Simulation summary

formula; space group; case; theory; remark; net magnetic moment [μB per atom]; observed
La2Co4SbAs3; Amm2; -; r2SCAN; -; 0.4; -
L10 CoPt; P4/mmm; -; r2SCAN+SOC; -; 1.2; net moment 1.2 μB/atom
CoCu5; P4/mmm; -; PBEsol; -; 0.3; -
Sr2Fe2OS2Br2; I4/mmm; -; r2SCAN; -; 0.9; -
TiCu; Pmma; -; r2SCAN; -; 0.4; -
VFeCoGa; F-43m; -1.6% (001) biaxial strain; LDA; -; 0.2; -
MnCo4Al2In; Pmmm; -; r2SCAN; doubtful; 0.6; -
CrIn2SbO8; Cmmm; on the lattice of MoIn2SbO8; M06-SX; -; 0.1; -
CoIrAg; I4mm; -; r2SCAN; -; 0.9; -
Hf2TiAl; Fm-3m; -; r2SCAN; -; 0.6; -
hexagonal Mn3Ge; P6_3/mmc; +2.4% (0001) biaxial strain; LDA+SOC; -; 2.2; unstrained Mn3Ge (D0_22, I4/mmm): saturation moment per atom 0.23 μB (298 K, composition Mn3.4Ge)
MnPtF6; R-3; +3% strain applied along the [11-20] axis; r2SCAN; -; 0.0; -
Ti6WO12; R-3; -; PBEsol+U; -; 0.3; -
CaZrCo2; P4/mmm; using the CaZrIr2 cell parameters; r2SCAN; -; 0.3; -
antiperovskite Fe3ZnC; -; -; r2SCAN+rVV10; -; 1.4; -
CrPb2; P6_222; -; r2SCAN+SOC; not the ground state; 1.5; -
MnHgCl2; C2/m; +2.4% (010) biaxial strain; SOGGA11-X; -; 0.0; -
Cu2CoCrO4; C2/m; +2.4% biaxial strain in the (001) plane; PBEsol+SOC; -; 0.0; -
CoPt4; I4/mmm; -; LDA; -; 0.5; -
FeBi2; Pnnm; -; PBEsol; doubtful: it relaxed to a cell whose proportions differ from the given one's by over 8%; 0.4; -
Rb2MnI4; I4/mmm; -1.5% (001) biaxial strain; r2SCAN; -; 0.0; -
IrAu2; I4/mmm; -; LDA; -; 0.0; -
2H-vanadium(IV) selenide; -; -; LDA; -; 0.2; -
NbVS3Te; P3m1; -; MS-B86bl; -; 0.2; -
AuCoPd2As2; P-4m2; -; PBEsol; -; 0.2; -
VFeSb; P6_3/mmc; -3% strain applied along the [1-100] axis; HISS; doubtful; 0.8; -
CeRuAsO; P4/nmm; -; PBEsol; -; 0.2; -
V2Se5; P2_1/m; -; r2SCAN; -; 0.2; -
FeRh2In; P4/mmm; 12 GPa; r2SCAN; -; 1.1; -
nickel cyanamide (NiCN2); R-3m; -3% (0001) biaxial strain; HSE06; -; 0.0; -
dimanganese nitride (Mn2N); Pnnm; -; BLYP; -; 1.4; -
CrHfAs2; P-3m1; +1% (0001) biaxial strain; r2SCAN; -; 0.0; -